PBEsol predicts that the corundum-type In2O3(0001) surface (7.3 Å film) has an electron affinity of 5.11 eV. In the lab, In2O3 (Ia-3) shows an electron affinity of 4.5 eV. rev-vdW-DF2 predicts that a two-dimensional (2D) nanosheet of alpha-O2Pt (#164) (1 layer) has an electron affinity of 5.58 eV. LDA predicts that the (0001) surface of A-type Y2O3 (P-3m1) (17.3 Å film) has an electron affinity of 2.47 eV. Experimentally, Y2O3 (Ia-3) has an electron affinity of 1.84 eV. HSE06@PBE gives the monoclinic Al3AsGa2P4(010) surface (#8) (5.8 Å film) an electron affinity of 4.89 eV. LDA gives a two-dimensional (2D) nanosheet of trigonal GaInSe2 (#156) (2 layers) (remark: doubtful) an electron affinity of 4.81 eV. PBE gives the (110) surface of orthorhombic tridymite (SiO2) (C2221) (13.2 Å film) an electron affinity of 4.92 eV. Experiment gives SiO2 (amorphous) an electron affinity of 0.9 eV (298 K). MS2 gives a two-dimensional (2D) nanosheet of FTl an electron affinity of 2.33 eV. PBE gives the rhombohedral CdHgSTe(11-20) surface (#160) (8.7 Å film) an electron affinity of 4.38 eV. WC predicts that a sheet of HfSn3S6Se2 has an electron affinity of 5.84 eV. PBEsol predicts that the rock-salt ClCs(110) surface (12.2 Å film) has an electron affinity of 1.25 eV. r²SCAN predicts that a two-dimensional (2D) nanosheet of rhombohedral SSe5Sn3 (#146) (1 layer) (remark: doubtful) has an electron affinity of 5.19 eV. RPBE predicts that the monoclinic Mg3O4Zn(010) surface (#12) (6.0 Å film) has an electron affinity of 3.03 eV. HSE06@PBE gives the monoclinic GeSi(001) surface (#12) (13.4 Å film, hydrogen-capped) an electron affinity of 3.44 eV. r2SCAN+D3(BJ) predicts that a sheet of AsP (C2) (2 layers) has an electron affinity of 4.13 eV. HSE06 gives the orthorhombic AlAsGa2Sb2(010) surface (#44) (6.4 Å film) an electron affinity of 4.63 eV. LDA gives a two-dimensional (2D) nanosheet of alpha-GeS (4 layers) an electron affinity of 3.82 eV. When GeS (Pnma) is measured, the electron affinity is 4.11 eV (photoemission ionisation energy minus band gap). HSE06@PBE predicts that the (100) surface of InGaAlAs3 (Imm2) (6.2 Å film) has an electron affinity of 4.60 eV. r²SCAN gives Si substituting for C in a sheet of C (1 in 32) (remark: doubtful) an electron affinity of 4.34 eV. HSE06 gives the (100) surface of rutile (O2Ti) (11.5 Å film) an electron affinity of 5.02 eV. Experimentally, O2Ti (rutile, P42/mnm) has an electron affinity of 4 eV (single crystal, derived from Au barrier height, assuming effective mass 9 m0, Au Schottky barrier). HSE06@PBE gives the tetragonal Cl2KRb(110) surface (#123) (13.1 Å film) an electron affinity of 1.08 eV. PBE+D3(BJ) gives a sheet of MoSSe (P-3m1) (5 layers) (remark: doubtful) an electron affinity of 4.68 eV. HSE06@PBE predicts that the trigonal Al2AsInP2(11-20) surface (#156) (6.0 Å film) has an electron affinity of 4.70 eV. LDA gives the (100) surface of Al3PAs2 (I-4m2) (5.9 Å film) an electron affinity of 5.33 eV. PBE predicts that the orthorhombic CMgO3(110) surface (#62) (9.4 Å film) has an electron affinity of 2.74 eV. PBEsol gives the (001) surface of karrooite (MgO5Ti2) (10.1 Å film) an electron affinity of 4.04 eV. PW91 predicts that the tetragonal AlInN2(110) surface (#122) (5.0 Å film) has an electron affinity of 4.33 eV. LDA gives the orthorhombic AlAs2Ga2P(010) surface (#44) (5.9 Å film) an electron affinity of 5.21 eV. r2SCAN+rVV10 gives a two-dimensional (2D) nanosheet of orthorhombic O4SSn (#62) (2 layers) an electron affinity of 4.16 eV. PBEsol gives a film with its surfaces parallel to the (110) planes of GaSb (about 11 Å thick) an electron affinity of 4.15 eV. r²SCAN gives the cubic Cs2F6Si(110) surface (#225) (6.3 Å film) an electron affinity of 0.71 eV. PBE0@PBE gives the (010) surface of Ga2AlP2As (Cm) (3.9 Å film) an electron affinity of 3.10 eV. PBE+D3(BJ) predicts that a two-dimensional (2D) nanosheet of rhombohedral Sb2Se3 (1 layer) has an electron affinity of 4.79 eV. In experiments on Sb2Se3 (Pnma), the electron affinity is 4.15 eV.